Simulation summary

DFT-HSE06 run on In2RuZr6 (P-62m) finished: mean density of states in a window of roughly ±0.2 eV centred on E_F = 0.912 states/eV per atom
DFT-PBEsol run on Cs2Ag2Cd2Te3Se (C2) finished: frequency of the lowest Γ-point optical mode (negative values denote imaginary frequencies) = 29.59 1/cm
DFT-PBEsol run on hexagonal close-packed Ru, under uniaxial strain of +1.5% in the [11-20] direction finished: frequency of the lowest Γ-point optical mode (negative values denote imaginary frequencies) = 197.9 1/cm
PET-MAD-S 1.6 (machine-learned potential) run on ordered Cs0.5Na0.5GeF3 (Pm) finished: formation energy from the elements = -2.59 eV/atom
SG4 run on Ru2PtNi (Pmmm) finished: mean atomic volume = 13.1 Å³ per atom
DFT-PBEsol run on Cs3NbO2S2 (Imm2) finished: electron effective mass = 0.61 mₑ
DFT-PBEsol run on Li2SiTe3 (Cc) finished: frequency of the lowest Γ-point optical mode (negative values denote imaginary frequencies) = 32.07 1/cm, average high-frequency dielectric constant = 7.151, directionally averaged long-wavelength refractive index = 2.674
SG4 run on Ir2HfLa (P4/mmm) finished: theoretical energy band gap = 0.00 eV
PET-OMat-S (machine-learned potential) run on Ni2Mn (Fd-3m) (remark: not the ground state) finished: longitudinal acoustic velocity (polycrystalline average) = 5.462 km s⁻¹, transverse acoustic velocity v_T in polycrystalline form = 3.014 km s⁻¹, Debye temperature Θ_D from the average sound velocity = 434.5 K
OFR2 run on NiCoCa2N2 (Pmmm) finished: mean density of states in a window of roughly ±0.4 eV centred on E_F = 0.599 states/eV per atom
DFT-PBEsol run on rock-salt InAs (Fm-3m) (remark: without LO-TO splitting) finished: highest-frequency Γ mode without LO–TO splitting = 122 1/cm; vs experiment: InAs (zinc blende, F-43m): highest zone-centre phonon = 218.7 cm⁻¹ (300 K, micro-Raman backscattering)
DFT-r2SCAN run on ordered In0.8Ga0.2As (Imm2) finished: maximum first-shell As–neighbour separation r_max = 2.649 Å
WC run on Cs2AgRhH6 (P-3m1) finished: mean atomic volume = 17.3 Å³ per atom
DFT-HSE06 run on CuKO (Cmcm) finished: a = 5.150 Å, b lattice parameter = 10.19 Å, c-axis length = 5.034 Å, density ρ = 2.982 g/cm³, average nearest-neighbor distance = 2.108 Å, average distance d_avg from K to the 2 nearest atoms = 2.681 Å; vs experiment: CuKO (KAgO type, I-4m2): density = 3.27 g/cm³ (directly measured density)
PET-OMat-S (machine-learned potential) run on Pd3Sc2Mg (P4/mmm), under uniaxial strain of +3.6% in the [110] direction (remark: without LO-TO splitting) finished: highest-frequency Γ mode without LO–TO splitting = 276 1/cm
DFT-PBEsol run on RhIrSrO6 (P312) finished: mean density of states in a window of roughly ±0.2 eV centred on E_F = 0.771 states/eV per atom, spin polarisation near the Fermi level = 23.04 %, shear modulus (VRH average) = 37.06 GPa, Young's modulus E in the Hill approximation = 98.50 GPa, elastic tensor component C11 = 210.5 GPa, elastic tensor component C12 = 129.2 GPa
PBEsol+SOC run on L21 Fe2MnSi, +1.6% biaxial strain parallel to (110) finished: net spin moment = 0.75 μB per atom; vs experiment: unstrained Fe2MnSi (Fm-3m): saturation moment per atom = 0.65 μB (magnetization)
r2SCAN+D3(BJ) run on Ga2BaB2O7 (R32) finished: average high-frequency dielectric constant = 2.563, directionally averaged long-wavelength refractive index = 1.601, linear birefringence (e-ray index minus o-ray index) = -0.038
DFT-HSE06 run on V4NbMo (F-43m) finished: theoretical energy band gap = 0.00 eV
DFT-HSE06 run on Hg2CdMg3Se6 (C2/m) finished: theoretical energy band gap = 1.80 eV
DFT-PBEsol run on ordered Cs1.5Li1.5P (R-3m), lattice parameters set to Cs3Li3As2 values finished: frequency of the lowest Γ-point optical mode (negative values denote imaginary frequencies) = 31.29 1/cm
DFT-PBEsol run on Ge4PbC3 (P3m1) finished: elastic tensor component C33 = 247.5 GPa, elastic tensor component C44 = 44.75 GPa, Poisson's ratio ν_H in the Hill approximation = 0.295, longitudinal acoustic velocity (polycrystalline average) = 4.859 km s⁻¹, transverse acoustic velocity v_T in polycrystalline form = 2.621 km s⁻¹, Debye temperature Θ_D from the average sound velocity = 344.6 K
r2SCAN+D3(BJ)-ATM run on ordered Cd0.125Zn0.875S0.625Se0.375 (P3m1) finished: average high-frequency dielectric constant = 5.799, directionally averaged long-wavelength refractive index = 2.408
DFT-PBEsol run on Pb2In7 (P-31m) (remark: without LO-TO splitting) finished: highest-frequency Γ mode without LO–TO splitting = 108 1/cm
DFT-PBEsol run on ScLiK2I2Br4 (I4/m) (remark: doubtful) finished: electron effective mass = 2.21 mₑ
DFT-r2SCAN run on CdCa2SO6 (R-3) finished: formation energy from the elements = -1.97 eV/atom
DFT-r2SCAN run on Zn4NiCa (P-6m2) finished: formation energy from the elements = -0.27 eV/atom
r2SCAN+SOC run on CdZnZrLa (I4/mmm) finished: formation energy from the elements = -0.21 eV/atom
rev-vdW-DF2 run on RhNaSe2 (R-3m) finished: hole eff. mass (directional harmonic avg.) = 1.586 mₑ
GW (G0W0 from PBEsol) run on CoRh3 (Pm-3m) finished: theoretical energy band gap = 0.00 eV
DFT-PBEsol run on InGaSb2 (C222) finished: formation energy from the elements = 0.00 eV/atom
DFT-PBEsol run on ZnCa2O3 (Cmc21) finished: a = 11.20 Å, b lattice parameter = 6.456 Å, c-axis length = 4.803 Å, density ρ = 3.702 g/cm³, average nearest-neighbor distance = 2.051 Å